formula  symmetry  system  experimental value  theory  remark  result
SrAg6Si2  P4/mmm  -  -  DFT (LDA)  -  volume 18 Å³ per atom
ordered CuCl0.5I0.25Br0.25  #82  -  -  DFT (LDA)  -  formation enthalpy -0.4 eV per atom
ScLu3Ge4  #8  biaxially strained by +2% in the (010) plane  -  HSE12  doubtful: the average over energy may be far from the value at the Fermi level itself, and can even change the other way  density of states within about 0.2 eV of the Fermi energy 0.342 states/eV per atom
Zn2MgCa3N2As2  #6  -  -  DFT-PBEsol  -  volume 18 Å³ per atom
MoRuIrO6  P3m1  -1.2% biaxial strain in the (0001) plane  -  MS1  -  density of states within about 0.2 eV of the Fermi energy 0.294 states/eV per atom; spin polarization ratio near the Fermi energy -3.19 %; largest single-site spin moment (m_max) 1.717 Bohr magnetons
antimony trifluoride (SbF3)  #40  -  refractive index = 1.615 (powder, at 589 nm, middle principal value, grain immersion in white light)  HSE06+BSE  -  binding energy of the lowest zero-momentum exciton 1.065 eV; spectral position of the lowest-energy bright exciton 4.851 eV; index of refraction at 589 nm (excitons included) 1.967
GaFeMn6C2  #225  -  -  MACE-MPA-0 (machine-learned potential)  -  Hill-averaged shear modulus GH 79.55 GPa; VRH Young's modulus 198.3 GPa; single-crystal elastic constant C11 256.2 GPa; single-crystal elastic constant C12 67.40 GPa; single-crystal elastic constant C44 70.95 GPa; νH 0.246
Gd3ZnO  #166  -  -  DFT (r2SCAN)  -  net spin moment 0.0 μB/atom
ScCuBe2Te4  #5  -  -  hybrid DFT (HSE06)  -  volume 26 Å³ per atom
AlNiTlF6  #149  -  -  GW (G0W0@r2SCAN)  doubtful: the step to a band edge, which was taken from another method's bands, may not hold here  theoretical band-gap energy 7.5 eV
Fe2Ca3O5Br2  #139  -4.5% biaxial strain in (001), no Poisson relaxation  -  r2SCAN+D3(BJ)  -  net spin moment 0.7 μB/atom
AgCdAlTe3  Cm  +0.8% biaxial strain in the (001) plane  -  DFT-PBEsol  -  strain energy 0.665 meV atom⁻¹; ⟨σ∥⟩ (tension positive) 0.456 GPa
NiRuCoSi6  #156  -  -  MACE-MPA-0 (machine-learned potential)  -  K0 168 GPa
V3MgN  #221  -  -  DFT-PBEsol  -  volume 12 Å³ per atom
BaCa3Te4  Cmmm  -  -  MS-PBEl  -  hole effective mass mh* harmonically averaged over directions 0.388 m_e
ScSeS  #2  -  -  DFT (r2SCAN)  -  lowest ω_opt(Γ) (< 0 if imaginary) 88.11 cm⁻¹; mean electronic dielectric constant ε∞ 9.993; directionally averaged long-wavelength refractive index 3.161
Cs3Cl2Br  #187  -0.8% strain applied along the [0001] axis  -  DFT-PBEsol  -  lowest ω_opt(Γ) (< 0 if imaginary) 35.02 cm⁻¹; mean electronic dielectric constant ε∞ 2.587; directionally averaged long-wavelength refractive index 1.609; Δn (ne − no) 0.035
Ga4CoSc5  #123  -  -  DFT-PBEsol  -  formation enthalpy -0.6 eV per atom
Ta2Ru2C3  #12  -  -  BLYP  doubtful: it includes the strain energy of another functional's geometry  formation enthalpy -0.1 eV per atom
LuCuBi2  P4/nmm  on the lattice of LuCuSb2  -  AM05  -  density of states within about 0.2 eV of the Fermi energy 0.253 states/eV per atom
Ni3Ge4  #166  -  -  SevenNet-l3i5 (machine-learned potential)  -  Hill-averaged shear modulus GH 26.93 GPa; VRH Young's modulus 75.55 GPa; single-crystal elastic constant C11 149.5 GPa; single-crystal elastic constant C12 121.4 GPa; single-crystal elastic constant C13 106.1 GPa; single-crystal elastic constant C33 200.2 GPa
MnW2Te4Se2  #156  -  -  r2SCAN+rVV10  not the ground state  net spin moment 0.3 μB/atom
Ti3C2  R-3m  at 5 GPa  -  SG4  -  density of states within about 0.2 eV of the Fermi energy 0.447 states/eV per atom
SnCaS2  #123  -  -  vdW-DF-cx  -  volume 24 Å³ per atom